According to PET-OMat-S (machine-learned potential), HgTe (#216) has an atomic volume of 37.1 Å^3/atom. Experimentally, it has a volume of 33.50 Å³/atom (diffraction). At the r2SCAN-L level, CaGa2SiN4 (#121) shows a direction-averaged hole mass mh (harmonic mean) of 1.087 m_e. At the DFT (PBEsol) level, LiSr2NSe (#123) (on the lattice of LiSr2NTe) shows a theoretical bandgap of 0.18 eV. At the HSE12s+SOC level, W2MoSnC4 (#156) shows a density of states N(E) averaged over approximately EF ± 0.2 eV of 0.272 states/eV per atom. According to hybrid DFT (HSE06), scheelite-type LuVO4 (at 10 GPa) has a unit-cell parameter a of 4.892 Å, a lattice parameter c of 10.79 Å, a density ρ of 7.455 g/cm³, a mean NN distance of 1.793 Å, a shortest bond length from V to its first coordination sphere of 1.699 Å and a longest V bond length in the first coordination shell of 1.699 Å. Measurements on LuVO4 (zircon-type, I41/amd) find a density of 6.266 g/cm³ (single crystal, 296 K, X-ray density, single-crystal X-ray diffraction). At the LDA+SOC level, ordered Li3As0.5Sb0.5 (#187) (remark: doubtful: the gap is so narrow that the bands may be inverted) shows a CBM effective mass of 0.28 m_e. According to DFT (r2SCAN), SrEuIr4Ge4 (#65) has a density of states N(E) averaged over approximately EF ± 0.4 eV of 0.673 states/eV per atom, a spin polarisation near the Fermi level of 61.04 %, a GH of 76.98 GPa, a Hill-averaged Young's modulus of 188.8 GPa, a maximum phonon frequency at Γ (simulation cell) of 252.6 cm⁻¹ and a largest atomic spin magnetic moment of 6.817 μB. According to PET-OMAD-S (machine-learned potential), Cs4Ba3SrBi4 (I-42m) has a formation energy per atom of -0.71 eV/atom.